First-principles data

Calculations on MgZn2O3 in P63mc with r2SCAN yield a calculated minimum vertical band gap of 1.882 eV. Experiment gives MgZn2O3 (alloy, P63mc) a band gap of 3.99 eV (film, optical transmission). With HSE06, we obtain for Cd2SrAs2 in P-3m1 a calculated minimum vertical band gap of 0.884 eV. Calculations on ordered Ga0.5Al0.5N in Pmmn (-3% (100) biaxial strain, out-of-plane dimension fixed) with r2SCAN yield a calculated minimum vertical band gap of 3.279 eV. With mBEEF, we obtain for YScGe2O7 in C2 ((001) in-plane biaxial strain of -1.6%) a calculated minimum vertical band gap of 5.058 eV. With HSE06, we obtain for AgLi4NBr2 in R-3m a calculated minimum vertical band gap of 1.549 eV, a harmonic average of the effective mass of holes over crystal directions of 0.997 mₑ, a shear modulus (VRH average) of 16.57 GPa, a Young's modulus (Voigt–Reuss–Hill average) of 43.62 GPa, an elastic stiffness coefficient c11 of 64.03 GPa and an elastic stiffness coefficient c12 of 28.39 GPa. Calculations on scandium orthoaluminate in R-3 with HSE06 yield a calculated minimum vertical band gap of 6.438 eV. Calculations on ordered Mg0.25Cd0.25Zn0.5S in Amm2 with HSE06 yield a calculated minimum vertical band gap of 3.036 eV. Calculations on Sr4Sb2O in I4mm ((001) in-plane biaxial strain of +1.2%) with r2SCAN yield a calculated minimum vertical band gap of 1.507 eV. Calculations on Co2WSi3 in P-4m2 with optB86b-vdW (remark: doubtful: the gap is so narrow that the bands may be crossed or inverted) yield a calculated minimum vertical band gap of 0.377 eV. Calculations on Mg2SSe in P-4m2 (+1.5% biaxial strain in the (100) plane) with PBEsol yield a calculated minimum vertical band gap of 2.525 eV. With PBEsol, we obtain for Ga2CO in P-4m2 a calculated minimum vertical band gap of 0.879 eV. With AM05, we obtain for Ca4PBiO in I4mm a calculated minimum vertical band gap of 1.176 eV. Calculations on Mg2Zn2SnWO8 in C2/m with HSE06 (remark: doubtful) yield a calculated minimum vertical band gap of 1.292 eV. With HSE06+D3, we obtain for rhombohedral dibismuth tritelluride (uniaxial strain ∥ [1-100]: -2.4%) a calculated minimum vertical band gap of 0.883 eV, a total energy per atom referenced to zero strain of 2.775 meV atom⁻¹ and a uniaxial tensile stress (negative in compression) of -1.266 GPa. In experiments on unstrained Bi2Te3 (R-3m), the smallest direct gap is 0.18 eV. Calculations on ScZn3InO6 in R3m with evGW0@r2SCAN yield a calculated minimum vertical band gap of 3.235 eV. With rev-vdW-DF2, we obtain for AlSBr in P3m1 a calculated minimum vertical band gap of 3.660 eV. Calculations on ScSnSbTe4 in R3m (+2% strain along [0001], no Poisson relaxation) with HSEsol yield a calculated minimum vertical band gap of 0.744 eV. With HSE06, we obtain for lutetium orthotantalate in P2/c (uniaxial strain ∥ [010]: +0.8%) a calculated minimum vertical band gap of 6.205 eV, a total energy per atom referenced to zero strain of 0.197 meV atom⁻¹ and a uniaxial tensile stress (negative in compression) of 0.649 GPa. Calculations on CsSnGaF6 in P1 (-3.6% strain along [001], no Poisson relaxation) with HSE06 (remark: doubtful: this method may have relaxed the cell to another structure than the given one) yield a calculated minimum vertical band gap of 6.083 eV. With HSEsol, we obtain for MgCd5ZnTe7 in R3m a calculated minimum vertical band gap of 1.535 eV. Calculations on SnWS4 in R3m with r2SCAN+D3(BJ) (remark: doubtful: the gap is so narrow that the bands may be crossed or inverted) yield a calculated minimum vertical band gap of 1.278 eV. With DD-RSH-CAM, we obtain for Na2Pd3O4 in Immm (-2% uniaxial strain along [001]) a calculated minimum vertical band gap of 2.890 eV. Calculations on ordered BeCdS1.5Se0.5 in P3m1 with WC yield a calculated minimum vertical band gap of 1.007 eV. Calculations on GaAlS2Se in Cm (uniaxial strain ∥ [010]: -1.2%) with DD-PBE0 yield a calculated minimum vertical band gap of 3.245 eV. With HSE06, we obtain for InGa2AlAs4 in Pmm2 a calculated minimum vertical band gap of 1.258 eV. Calculations on CaMgAsO4F in C2/c with HSE06 yield a calculated minimum vertical band gap of 6.327 eV. With B3PW91, we obtain for ordered Mg0.25Hg0.75S0.5Te0.5 in R3m ((0001) in-plane biaxial strain of +2%) a calculated minimum vertical band gap of 0.348 eV. Calculations on TiSiO4 in F-43m (-1.5% biaxial strain in the (001) plane) with PBE0 yield a calculated minimum vertical band gap of 6.763 eV. With AM05, we obtain for GaAs in P42/mnm a calculated minimum vertical band gap of 0.500 eV. In experiments on GaAs (sphalerite, F-43m), the band gap is 1.43 eV (at Γ). Calculations on Y2MoO6 in I-42m with B1WC yield a calculated minimum vertical band gap of 5.275 eV. With HISS, we obtain for zinc indium selenide in P-42m ((001) in-plane biaxial strain of +1%) a calculated minimum vertical band gap of 2.221 eV, a total energy per atom referenced to zero strain of 1.023 meV atom⁻¹ and a mean in-plane stress (negative in compression) of 0.585 GPa. Experimentally, unstrained ZnIn2Se4 (alloy, I-42m) has a smallest direct gap of 1.82 eV. Calculations on CuInSiS4 in I-4 with HSE06 yield a calculated minimum vertical band gap of 2.928 eV and a harmonic average of the effective mass of holes over crystal directions of 0.900 mₑ.